1. Ni2AuAg [Pmm2]: DFT-PBEsol cell volume per atom 13.8 Å³ per atom
2. trigonal ordered Si1.5Ge0.5C [P3m1]: DFT-r2SCAN DOS within ~0.2 eV of EF 0.228 states/eV per atom
3. triclinic GaGeO7ScSi [P1], under biaxial strain of -3% in the (001) plane: DFT-PBEsol (remark: without LO-TO splitting) highest-frequency Γ mode without LO–TO splitting 1036 cm-1
4. rhombohedral ordered CoGe0.25Si0.75 [R3], (10-10) plane strained biaxially by -3%, remaining dimensions unchanged: DFT-PBEsol strain energy per atom 36.08 meV per atom, mean in-plane stress σ∥ (positive = tensile) -19.08 GPa
5. tetragonal Al2CuNi2Pt [P-4m2]: DFT-PBEsol DOS within ~0.2 eV of EF 0.615 states/eV per atom
6. 2H-Se2W: rVV10 electron effective mass 0.52 m0
7. monoclinic Mo3TaW2 [Pm], [100] axis strained uniaxially by +1.5%: DFT-PBE calculated VBM–CBM gap 0.00 eV
8. trigonal ordered In0.5Ga0.5P [P3m1], sheared by +1.5% between the [11-20] and [1-100] axes: GFN1-xTB (tight binding) (remark: without LO-TO splitting) highest-frequency Γ mode without LO–TO splitting 341 cm-1; vs experiment: unstrained In0.5Ga0.5P (alloy, F-43m): highest zone-centre phonon 372 cm⁻¹ (infrared transmission)
9. hexagonal AlLuO3 [P6_3/mmc]: PET-OMAD-S (machine-learned potential) (remark: doubtful: it relaxed to a cell whose proportions differ from the given one's by over 8%) cell volume per atom 11.3 Å³ per atom
10. rhombohedral BiSbSeTe2 [R3m]: r²SCAN+D3(BJ) electron effective mass 0.10 m0
11. tetragonal ordered Hf0.25Zr0.75S2 [P4/mmm], P = 5 GPa: DFT-PBEsol cell volume per atom 18.9 Å³ per atom
12. GaB3As4 [Imm2], at 3 GPa: DFT (LDA) DOS within ~0.2 eV of EF 0.102 states/eV per atom
13. orthorhombic ordered Sn0.5Si0.5O2 [Cmmm], under biaxial strain of +1.5% in the (001) plane: TPSS calculated VBM–CBM gap 1.74 eV
14. monoclinic C3NbTaTi [Pm]: WC (remark: doubtful: it includes the strain energy of another functional's geometry) enthalpy of formation -0.78 eV/atom
15. orthorhombic BaCoNiO5Sr [Pmmm], P = 2 GPa: DFT-PBE DOS within ~0.2 eV of EF 0.777 states/eV per atom, near-EF spin polarization -88.08 %, maximum atom-resolved spin moment 2.332 μB
16. orthorhombic ordered Ti0.75Hf0.25Si [Pmmm]: PET-OMAD-S (machine-learned potential) cell volume per atom 14.9 Å³ per atom